DFT results

orthorhombic MnTbO$_3$ [Pnma] was studied in LAK (remark: 4f levels left out), where its calculated band gap equals 0.4 eV. Experimentally, it has a smallest direct gap of 1.7 eV (single crystal, 295 K, ellipsometry). Within r2SCAN0, orthorhombic FeYO$_3$ [Pnma] (r2SCAN+U relaxed structure) is found to have a calculated band gap of 5.1 eV. When FeYO3 (Pnma) is measured, the band gap is 2.58 eV. triclinic Ag$_2$KSbS$_3$ [P$\bar{1}$] was studied in HSEsol, where its calculated band gap equals 2.5 eV. Within B3LYP, orthorhombic CrOCl [Pmmn] (geometry from r2SCAN+U with rVV10 dispersion) is found to have a calculated band gap of 3.5 eV. In experiments on it, the band gap is 2.8 eV (bulk). Within LC-ωPBE, tetragonal Zn$_3$P$_2$ (with r2SCAN cell and atomic positions) is found to have a calculated band gap of 5.4 eV. Experimentally, it has a band gap of 1.5 eV (tetragonal, direct). Within r2SCANh, Tl6SI4 [P4/mnc] (on the r2SCAN+rVV10 structure) is found to have a calculated band gap of 2.2 eV. When Tl6SI4 (P4/mnc) is measured, the band gap is 2.04 eV. Within MS2, tetragonal MnGeP$_2$ [I$\bar{4}$2d] is found to have a calculated band gap of 1.1 eV. Ag2Mo2O7 [P-1] was studied in PBE0 (remark: it relaxed far from the starting structure), where its calculated band gap equals 4.2 eV. In experiments on it, the band gap is 2.63 eV (diffuse reflectance). Within HSE06+D3, monoclinic CdBiO$_2$Cl [P2$_1$/m] is found to have a calculated band gap of 4.2 eV. monoclinic CrCl$_3$ (geometry from r2SCAN+U with rVV10 dispersion) was studied in G0W0 from r2SCAN+U with spin-orbit coupling, where its calculated band gap equals 4.3 eV. In the lab, CrCl3 (C2/m) shows an optical gap of 3.1 eV (monoclinic layered, optical transmission). tetragonal K$_2$CeP$_2$O$_8$ [I4$_1$/amd] (with r2SCAN cell and atomic positions) was studied in B3LYP, where its calculated band gap equals 3.4 eV. In experiments on K2CeP2O8 (P21/c), the band gap is 2.46 eV (optical absorption). Within r2SCAN+rVV10, rhombohedral NaBO$_2$ [R$\bar{3}$c] is found to have a calculated band gap of 4.9 eV. monoclinic SnGa$_4$S$_7$ [Pc] was studied in B3LYP, where its calculated band gap equals 3.4 eV. As measured, SnGa4S7 (Pc) has a band gap of 3.1 eV (monoclinic). rock-salt PbTe (structure from r2SCAN with the rVV10 vdW correction) was studied in evGW0, where its calculated band gap equals 1.3 eV. Measurements on it find a band gap of 0.31 eV (rock salt, 300 K). trigonal MgBr$_2$ [P$\bar{3}$m1] was studied in HSE06, where its calculated band gap equals 5.8 eV. When MgBr2 (P-3m1) is measured, the band gap is 8.2 eV. Within r2SCAN0, half-Heusler MnNiSb [F-43m] is found to have a calculated band gap of 0.0 eV. Measurements on it find a band gap of 0 eV (C1_b half-Heusler, metallic, no gap). Within LC-ωPBE, BaV2O5(SeO3) [Pnma] (on the r2SCAN structure) is found to have a calculated band gap of 8.7 eV. In the lab, it shows a band gap of 2.13 eV (powder, UV-vis diffuse reflectance). orthorhombic Li$_2$Mo$_2$O$_{11}$Se$_2$ [Pmn2$_1$] was studied in HSE06, where its calculated band gap equals 3.8 eV. rhombohedral AgAsSe$_2$ [R$\bar{3}$m] was studied in optB88-vdW, where its calculated band gap equals 0.0 eV. In experiments on AgAsSe2 (rocksalt (B1), Fm-3m), the band gap is 0.9 eV. orthorhombic VOCl [Pmmn] was studied in HSE06+D3, where its calculated band gap equals 3.0 eV. In experiments on it, the band gap is 2.0 eV (bulk). ICl [P21/c] was studied in LAK, where its calculated band gap equals 2.0 eV. Within CAM-B3LYP, monoclinic Hg$_3$Tl$_2$Te$_4$ [C2/c] (structure from r2SCAN with the rVV10 vdW correction) is found to have a calculated band gap of 3.6 eV. As measured, Hg3Tl2Te4 (C2/c) has an optical gap of 0.9 eV (at an unstated temperature). Within r2SCAN0, orthorhombic SnCu$_2$Tl$_2$S$_4$ [Ibam] is found to have a calculated band gap of 2.1 eV. Measurements on it find a band gap of 1.4 eV (powder). defect chalcopyrite Ga$_2$HgSe$_4$ [I$\bar{4}$] was studied in PBE, where its calculated band gap equals 0.9 eV. Experiment gives Ga2HgSe4 (I-4) a band gap of 1.95 eV (defect chalcopyrite, 298 K).